Simulation summary

Formula & Space group & System & observed & Theory & Remark & Result \\
\hline
orthorhombic ZnSiN2 & Pna21 & +1% biaxial strain in the (001) plane, other dimensions held & - & PBEsol+D3(BJ) & - & computed band gap 3.18 eV \\
r-BN & - & +2% equibiaxial strain in (0001), other strain components zero & unstrained BN (3-layer polytype, R3m): optical gap 5.95 eV (8 K, micro-photoluminescence) & LDA & - & computed band gap 3.80 eV \\
Mn$_{2}$B$_{2}$Si & Cmmm & (001) in-plane biaxial strain of -1.6% & - & r2SCAN & without LO-TO splitting & highest zone-center phonon 1010 cm-1 \\
Pb$_{2}$SnGeAs$_{4}$ & I-4 & - & - & TM & doubtful: it relaxed to a cell whose proportions differ from the given one's by over 8% & formation energy 0.09 eV/atom \\
Hf$_{4}$InC$_{2}$As & P-6m2 & - & - & PBEsol & - & resistivity at 300 K 21.5 μΩ cm \\
WO$_{3}$ & P4/nmm & shear strain of +4.5% between the [001] and [110] directions & - & PET-OMat-S (machine-learned potential) & - & energy relative to the unstrained cell 6.632 meV/atom; shear stress 3.129 GPa \\
GaAl2As2Sb & P3m1 & - & - & HSE06 & - & lowest optical phonon at the zone centre (negative if imaginary) 53.41 cm⁻¹ \\
Nb3WS8 & C2/m & - & - & optB88-vdW & - & density of states within about 0.4 eV of the Fermi level 0.517 states/eV per atom \\
CaGe$_{3}$S$_{4}$ & Pm & (010) in-plane biaxial strain of -1.2% & - & HSE06 & - & computed band gap 1.02 eV \\
La$_{2}$CuSi & Amm2 & - & - & SevenNet-0 (machine-learned potential) & without LO-TO splitting & highest zone-center phonon 227 cm-1 \\
Ti$_{3}$VAl$_{2}$C$_{2}$ & P3m1 & - & - & r²SCAN+SOC & - & computed band gap 0.00 eV \\
MoCu3Al2 & P4/mmm & - & - & BEEF-vdW & - & density of states within about 0.2 eV of the Fermi level 0.193 states/eV per atom; shear modulus (Hill average) 70.80 GPa; Young's modulus (Hill average) 182.0 GPa; elastic constant C11 226.2 GPa; elastic constant C12 89.31 GPa; elastic constant C13 122.5 GPa \\
In3Al2PAs4 & R3m & - & - & PBEsol & - & elastic constant C13 35.60 GPa; elastic constant C33 122.3 GPa; elastic constant C44 28.02 GPa; Poisson's ratio (Hill average) 0.285; Vickers hardness (empirical estimate) 4.842 GPa; longitudinal speed of sound in a polycrystal 4.728 km/s \\
SrPdH$_{6}$ & R-3m & -2.25% uniaxial deformation along [0001] & - & r2SCAN & - & static dielectric constant 12.5 \\
TiLi2I6 & R-3, rhombohedral & - & - & LDA & - & hole mass (harmonic mean over directions) 0.394 m_e; shear modulus (Hill average) 13.46 GPa; Young's modulus (Hill average) 33.61 GPa; elastic constant C11 46.13 GPa; elastic constant C12 13.64 GPa \\
Mg$_{3}$RhCu$_{2}$ & P-3m1 & - & - & PBEsol & - & volume 14.9 Å³/atom \\
zinc-blende InP & - & shear strain of +5.4% between the [001] and [110] directions & - & MACE-MPA-0 (machine-learned potential) & - & lowest optical phonon at the zone centre (negative if imaginary) 275.6 cm⁻¹ \\
Sc$_{2}$MoB$_{6}$ & P6/mmm & - & - & rSCAN & - & computed band gap 0.00 eV \\
LiLaTe$_{2}$ & P3m1 & - & - & r2SCAN & - & electron effective mass 0.88 m_e \\
Lu$_{2}$SiO$_{5}$ & C2/c & - & - & r2SCAN & without LO-TO splitting & highest zone-center phonon 809 cm-1 \\
Ga$_{6}$PAs$_{5}$ & P-4m2 & keeping the Al$_{6}$PAs$_{5}$ lattice & - & r2SCAN & - & mean distance to the nearest neighbour 2.439 Å; mean distance from the Ga site to its 4 nearest neighbours 2.444 Å \\
Ga2AlBSb4 & I-42m & - & - & PBEsol+D3(BJ) & - & computed smallest direct gap 0.718 eV \\
Al$_{4}$NP$_{2}$As & P-4m2 & - & - & GW (G0W0@r²SCAN) & - & computed smallest direct gap 1.907 eV \\
Sc2SnSe4 & Fd-3m & - & - & PET-MAD-S 1.6 (machine-learned potential) & - & shear modulus (Hill average) 3.24 GPa; Young's modulus (Hill average) 9.53 GPa; elastic constant C11 57.53 GPa; elastic constant C12 47.47 GPa; elastic constant C44 2.40 GPa; Poisson's ratio (Hill average) 0.469 \\
HfWTi$_{2}$Si$_{4}$ & Pm & - & - & r2SCAN & - & volume 15.0 Å³/atom \\
Ca2Sc3GaTe8 & Pm & - & - & rSCAN & doubtful: it includes the strain energy of another functional's geometry & formation energy -1.21 eV/atom \\
trigonal Se & P3$_{1}$21 & - & - & HSE06+D3 & - & lowest optical phonon at the zone centre (negative if imaginary) 86.89 cm⁻¹ \\
SmRh3C & Pm-3m & - & - & mBEEF & doubtful: the cell isn't fully relaxed & magnetic moment 1.03 μB/atom \\
Ti$_{3}$MoCu$_{2}$ & P4/mmm & - & - & r2SCAN & - & lattice constant a 3.163 Å; lattice constant c 8.881 Å; density 6.852 g/cm³; mean distance to the nearest neighbour 2.657 Å \\
CsIrSe2 & R3m & - & - & PBEsol & - & formation energy -0.61 eV/atom \\
Ba3Al3Ge2SbO14 & P321 & - & - & r2SCAN & - & volume 14.2 Å³/atom \\
rock-salt HfN & Fm-3m & +1% biaxial strain in the (111) plane & HfN (Fm-3m): plasma energy 8.01 eV (film, 295 K, Drude-Lorentz fit to published optical spectra), plasma energy 7.3 eV (film, 295 K, Drude-Lorentz fit to published optical spectra) & r2SCAN & - & density of states within about 0.2 eV of the Fermi level 0.297 states/eV per atom; mean Fermi velocity 11.00 10⁵ m/s; Drude plasma energy (mean over directions) 9.190 eV; Drude plasma energy (in the basal plane) 9.211 eV; Drude plasma energy (along c) 9.147 eV; resistivity times mean free path, ρλ (mean over directions) 6.746 10⁻¹⁶ Ω m² \\